With MACE-MPA-0 (machine-learned potential), we obtain for trigonal VWN (vanadium tungsten nitride) (P31m) a shear modulus (Hill average) of 59.78 GPa, a Young's modulus (Hill average) of 165.1 GPa, an elastic constant C11 of 320.2 GPa, an elastic constant C12 of 197.5 GPa, an elastic constant C13 of 186.6 GPa and an elastic constant C33 of 300.7 GPa.

With B1WC, we obtain for monoclinic InPS2Se2 (C2) a theoretical smallest direct gap of 3.180 eV.

With r²SCAN+rVV10, we obtain for cubic Ta-Mo-Co compound TaMoCo4 (F-43m) (using the HfMoCo4 cell parameters) a density of states within about 0.2 eV of the Fermi level of 0.872 states/eV per atom, a spin polarisation near the Fermi level of -0.21 % and a largest spin moment on one atom of 1.734 μB.

Calculations on monoclinic AlGa3GeO8 (Cm) with GGA-PBEsol yield a volume of 11 Å³/atom.

Calculations on monoclinic TiTe2S (P2_1/m) with r²SCAN+D3(BJ) yield a mean distance from S to its nearest neighbour of 2.472 Å and a mean distance from Te to its nearest neighbour of 2.656 Å.

With OFR2, we obtain for tetragonal Sr-Zn-In-Sn compound SrZnIn2Sn (I4mm) (remark: doubtful: it includes the strain energy of another functional's geometry) an energy of formation of -0.4 eV/atom.

Calculations on orthorhombic Ga5Al3Sb4As4 (Amm2) with GGA-PBEsol yield a volume of 26 Å³/atom.

Calculations on CaMn2As2 (P-3m1) (+2% biaxial strain in the (0001) plane) with SevenNet-l3i5 (machine-learned potential) (remark: not the ground state) yield a lowest optical phonon at the zone centre (negative if imaginary) of 89.60 cm⁻¹.

With PET-OMAD-S (machine-learned potential), we obtain for tetragonal In2BP3 (I-4m2) (under biaxial strain of -1.2% in the (001) plane) a volume of 20 Å³/atom.

Calculations on Mg3In2O6 (R3m) with SevenNet-l3i5 (machine-learned potential) yield an elastic constant C44 of 48.21 GPa, a Poisson's ratio (Hill average) of 0.325, a longitudinal speed of sound in a polycrystal of 6.217 km/s, a transverse speed of sound in a polycrystal of 3.167 km/s and an elastic Debye temperature of 447.2 K.

With PET-OMAD-S (machine-learned potential), we obtain for Mg2HgZn2Te5 (R3m) (+2.25% shear strain between [0001] and [11-20]) an energy relative to the unstrained cell of 0.548 meV/atom and a shear stress of 0.253 GPa.

With r²SCAN, we obtain for Zn3IrAu2 (P4/mmm) a lowest optical phonon at the zone centre (negative if imaginary) of 47.95 cm⁻¹.

Calculations on InGaBSb3 (Cc) with HSE yield an energy of formation of 0.0 eV/atom.

With LAK, we obtain for Ti2Pd3Ag (P4mm) an energy of formation of -0.4 eV/atom.

With PET-OMat-S (machine-learned potential), we obtain for TaWSiC3 (P3m1) a shear modulus (Hill average) of 63.00 GPa, a Young's modulus (Hill average) of 171.7 GPa, an elastic constant C11 of 308.0 GPa, an elastic constant C12 of 139.3 GPa, an elastic constant C13 of 143.6 GPa and an elastic constant C33 of 421.3 GPa.

Calculations on chalcopyrite cadmium silicon arsenide (I-42d) (+4.5% shear, axes [110] and [001]) with r²SCAN+rVV10 yield an energy relative to the unstrained cell of 7.096 meV/atom and a shear stress of 2.129 GPa.

Calculations on cubic Ca-Cd-Ag-In compound CaCdAgIn (F-43m) with HSE yield a density of states within about 0.2 eV of the Fermi level of 0.254 states/eV per atom, a mean Fermi velocity of 10.79 10⁵ m/s, a shear modulus (Hill average) of 18.34 GPa, a Young's modulus (Hill average) of 48.91 GPa, an elastic constant C11 of 59.75 GPa and an elastic constant C12 of 43.56 GPa.

With r²SCAN, we obtain for hexagonal Zr-Zn compound Zr2Zn (P6_3/mmc) a theoretical band gap of 0.0 eV.

Calculations on TiMoC2 (R3m) with WC yield a density of states within about 0.2 eV of the Fermi level of 0.058 states/eV per atom.

With r²SCAN, we obtain for cubic Sc-Ir-In compound ScIr2In (Fm-3m) (remark: without LO-TO splitting) a top optical phonon of 257 cm-1.

With PBEsol+D3(BJ), we obtain for trigonal beryllium sulfide (P-3m1) (-3% biaxial strain in (0001), no Poisson relaxation) a lowest optical phonon at the zone centre (negative if imaginary) of 173.2 cm⁻¹.

Calculations on 2H-WS2 (P63/mmc) with r²SCAN+rVV10 yield a volume of 18 Å³/atom. When WS2 (P63/mmc) is measured, the volume is 17.68 Å³/atom (diffraction).

Calculations on tetragonal ordered Mg0.2Cd0.8Se (I-4) with r²SCAN yield an energy of formation of -0.9 eV/atom.

Calculations on triclinic BeZnIBr3 (P1) with r²SCAN+D3(BJ) (remark: doubtful) yield a hole mass (harmonic mean over directions) of 1.865 m_e.

Calculations on monoclinic Li2YBiTe4 (lithium yttrium bismuth telluride) (P2/m) with AM05 yield a theoretical smallest direct gap of 1.431 eV.

Calculations on Fr2Ga2Bi2O (C2/m) with r²SCAN+D3(BJ) yield a volume of 33 Å³/atom.

Calculations on tetragonal Hf-Pd compound HfPd (P4/nmm) with r²SCAN yield a volume of 18 Å³/atom.

Calculations on c-boron arsenide ([110] axis strained uniaxially by -0.8%) with PET-OMat-S (machine-learned potential) yield a volume of 14 Å³/atom. In experiments on unstrained BAs (F-43m), the volume is 13.63 Å³/atom (diffraction).

Calculations on orthorhombic Ca-La-Ir-Zn compound CaLaIrZn (Amm2) with MS1 yield a volume of 25 Å³/atom.

With GGA-PBEsol, we obtain for orthorhombic LaLu3S4F4 (Imm2) a hole mass (harmonic mean over directions) of 0.497 m_e, a shear modulus (Hill average) of 46.57 GPa, a Young's modulus (Hill average) of 122.1 GPa, a highest zone-centre vibration of the computed cell of 418.0 cm⁻¹, an energy of mixing from LaSF and LuSF in the P63/mmc structure of 18.71 meV/atom and a Poisson's ratio (Hill average) of 0.311.

With optB88-vdW, we obtain for Ag2HgSe4 (I41/a) (remark: doubtful: it includes the strain energy of another functional's geometry) an energy of formation of 0.0 eV/atom.

With SCAN, we obtain for hexagonal Ti3W3Ge2Si (P-62m) a density of states within about 0.2 eV of the Fermi level of 0.739 states/eV per atom.